{"formula": "hafnium germanate", "sg": "Pmmn, orthorhombic", "observed": "HfGeO4 (I41/a): volume 10.34 Å³/atom (diffraction)", "xc": "MACE-MPA-0 (machine-learned potential)", "remark": "doubtful: it relaxed to a cell whose proportions differ from the given one's by over 8%", "volume [Å³/atom]": 11.2}
{"formula": "galena (lead monosulfide)", "observed": "volume 25.98 Å³/atom (200 K, diffraction)", "xc": "LDA", "volume [Å³/atom]": 24.5}
{"formula": "Zr2CaPbO6", "sg": "P4/mmm, tetragonal", "xc": "PBE", "volume [Å³/atom]": 14.3}
{"formula": "Cd2SrSb2", "sg": "P-3m1, trigonal", "observed": "volume 30.04 Å³/atom (diffraction)", "xc": "PET-OMat-S (machine-learned potential)", "volume [Å³/atom]": 31.5}
{"formula": "Bi2Mg4Se", "sg": "P4/mmm, tetragonal", "xc": "LDA", "volume [Å³/atom]": 27.0}
{"formula": "NbTa2P3", "sg": "P-6, hexagonal", "xc": "PET-OMat-S (machine-learned potential)", "volume [Å³/atom]": 18.0}
{"formula": "Al3Ga3N3As2P", "sg": "P31m, trigonal", "case": "-1.2% biaxial strain parallel to (0001)", "xc": "PBEsol", "volume [Å³/atom]": 15.8}
{"formula": "SiTi", "sg": "I-4m2", "xc": "PBEsol", "remark": "doubtful", "volume [Å³/atom]": 15.5}
{"formula": "Al2GaIn2Sb5", "sg": "Cm, monoclinic", "case": "-4.5% biaxial strain parallel to (001)", "xc": "PBEsol", "volume [Å³/atom]": 29.3}
{"formula": "ZnCdO2", "sg": "P-4m2, tetragonal", "xc": "RPBE", "volume [Å³/atom]": 14.9}
{"formula": "strontium nitride chloride", "sg": "R-3m, rhombohedral", "case": "+2% biaxial strain parallel to (0001)", "observed": "unstrained Sr2NCl (R-3m): volume 22.81 Å³/atom (diffraction)", "xc": "PBEsol", "volume [Å³/atom]": 23.1}
{"formula": "CoIrNi2Si8", "sg": "R-3m", "case": "+2% uniaxial strain along [0001]", "xc": "PBEsol", "volume [Å³/atom]": 13.5}